Computed values

According to PBEsol, Ba₄O₁₂TiZr₃ [P4/mmm] (at p = 4 GPa) (remark: doubtful) has a hole effective mass (harmonic mean over directions) of 1.361 mₑ. According to SCAN, Ba₄STe₃ [Pm3̄m] has a ΔHf of -2.08 eV/atom. At the r2SCAN level, beta1-trinickel silicide ([110]–[001] shear strain: +1.2%) shows a ⟨dNN⟩ of 2.439 angstrom, a minimum distance from Si to its nearest neighbors of 2.439 angstrom and a distance from silicon to the furthest atom in its first coordination sphere of 2.460 angstrom. According to HSE06, Cu₄IrTa [F4̄3m] has a longitudinal wave velocity of the polycrystalline aggregate of 4.991 km s⁻¹, a S-wave velocity of the polycrystalline material of 2.578 km s⁻¹ and a ΘD (elastic) of 368.5 K. According to PET-MAD-S 1.6 (machine-learned potential), K₂S₄SrZn₂ [C2/m] (remark: without LO-TO splitting) has a highest Γ-point phonon frequency of 323 cm^-1. At the PBEsol level, Y2Au5P2 [P4/mmm] shows a D(E) averaged from about 0.2 eV below to about 0.2 eV above EF of 0.464 states/eV per atom. According to PBEsol+DMFT, IrNi [Pm3̄m] has a max. long-lived d moment (PM state) of 0.108 μ_B, an instantaneous d-shell moment (maximum over sites) of 1.069 μ_B and a quasiparticle mass enhancement 1/Z of 1.206. At the PET-MAD-S 1.6 (machine-learned potential) level, B19 MoPt (under biaxial strain of +1.5% in the (001) plane) shows a strain-induced change in total energy of 11.48 meV per atom and an avg. in-plane stress (+ = tension) of 7.894 GPa. According to PET-OMat-S (machine-learned potential), Ag₂AuNi₃Pd₃Sn₆ [R3] has a VRH shear modulus G of 34.79 GPa, a Young's modulus (Voigt–Reuss–Hill average) of 93.99 GPa, a C11 of 154.9 GPa, a C12 of 91.43 GPa, a C13 of 71.77 GPa and a C33 of 165.5 GPa. At the PET-MAD-S 1.6 (machine-learned potential) level, F₆GeNaRb [P312] shows a VRH shear modulus G of 11.17 GPa, a Young's modulus (Voigt–Reuss–Hill average) of 29.34 GPa, a C11 of 45.22 GPa, a C12 of 24.72 GPa, a C13 of 17.12 GPa and a C33 of 33.29 GPa. According to r2SCAN+SOC, BiSbSrZn [I4/mmm] (remark: doubtful: it includes the strain energy of another functional's geometry) has a ΔHf of -0.63 eV/atom. According to rigid-ion Morse (force field), BaSr2Ti3O9 [P4/mmm] (-0.5% biaxial strain in the (100) plane) has a strain-induced change in total energy of 0.469 meV per atom and an avg. in-plane stress (+ = tension) of -1.218 GPa. According to MACE-MPA-0 (machine-learned potential), lakargiite (calcium zirconate) (at p = 4 GPa) has a mean atomic volume of 13.0 Å^3/atom. In experiments on CaZrO3 (Pnma) at ambient pressure, the volume is 12.87 Å³/atom (diffraction). According to r2SCAN+D3(BJ), C2H7ClN4O5 [P21/c] (at 4 GPa) has a distance from hydrogen to the furthest atom in its first coordination sphere of 1.024 angstrom and a volume change of -12.13 %. According to r2SCAN-L, Co2AgCuAl6 [P3m1] (at 12 GPa) has a D(E) averaged from about 0.2 eV below to about 0.2 eV above EF of 0.338 states/eV per atom. At the AM05 level, Cd₆Cu [R3̄] (in the unit cell of Ag₆Cu) shows a calculated band gap of 0.00 eV.